DFT results

Task: estimate the AM05 result for 2H delafossite YCuO$_{2}$ (under biaxial strain of -1% in the (0001) plane).
Answer: E$_{strain}$ 1.742 meV atom⁻¹ and average of the two in-plane principal stresses (tension taken as positive) -1.883 GPa

Q: What does DFT-HSE06 give for AlN (No. 216) (under +2.25% shear between [110] and [001])?
A: The calculated E$_{g}$^dir is 5.465 eV.
Experiment gives AlN (F-43m) a smallest direct gap of 5.93 eV (film, spectroscopic ellipsometry).

Q: What does DFT-r2SCAN give for CuPdIn (No. 12) (at the lattice parameters of PtPdIn)?
A: The near-Fermi-level density of states (DOS, window half-width ≈ 0.2 eV) is 0.374 states/eV per atom, the direction-averaged Drude plasma frequency is 7.409 eV and the product of resistivity and electron mean free path, averaged over directions is 8.944 10⁻¹⁶ Ω m².

Task: estimate the PBEsol+SOC result for CaCoCu2O4 (P4/mmm).
Answer: total magnetic moment per atom 0.2 μB per atom

Task: estimate the DFT-PBEsol result for TiNbAgAl$_{5}$ (No. 123).
Answer: enthalpy of formation -0.2 eV per atom

Task: estimate the DFT-r2SCAN result for Sc4Zr2Al2ON (I4/mmm).
Answer: near-Fermi-level density of states (DOS, window half-width ≈ 0.2 eV) 0.650 states/eV per atom, polycrystalline shear modulus in the Voigt-Reuss-Hill approximation 71.77 GPa, modulus of elasticity (Hill average) 180.4 GPa, single-crystal elastic constant C11 235.9 GPa, single-crystal elastic constant C12 60.16 GPa and single-crystal elastic constant C13 75.86 GPa

Task: estimate the DFT-HSE06 result for SrCa$_{3}$O$_{4}$ (No. 221).
Answer: calculated E$_{g}$^dir 5.021 eV

Task: estimate the vdW-DF3-opt2 result for Bi$_{3}$GaSe$_{6}$ (No. 160) (remark: doubtful: the gap is so narrow that the bands may be crossed or inverted).
Answer: calculated E$_{gap}$ 0.1 eV

Q: What does DFT-PBEsol give for CdSiN2 (I-42d) (at 5 GPa)?
A: The calculated E$_{gap}$ is 1.9 eV.

Q: What does SevenNet-l3i5 (machine-learned potential) give for RhNi$_{2}$Al$_{3}$ (No. 164)?
A: The polycrystalline shear modulus in the Voigt-Reuss-Hill approximation is 36.96 GPa, the modulus of elasticity (Hill average) is 103.2 GPa, the single-crystal elastic constant C11 is 235.7 GPa, the single-crystal elastic constant C12 is 138.4 GPa, the single-crystal elastic constant C13 is 119.2 GPa and the single-crystal elastic constant C33 is 257.5 GPa.

Task: estimate the PET-OMAD-S+D3(BJ) (machine-learned potential) result for H (No. 205) (at 4 GPa).
Answer: min. optical phonon freq. at Γ (imag. as negative) -380.7 cm⁻¹

Task: estimate the PBEsol+D3(BJ) result for RbCs2OCl (P4/mbm).
Answer: cell volume per atom 32 Å³/atom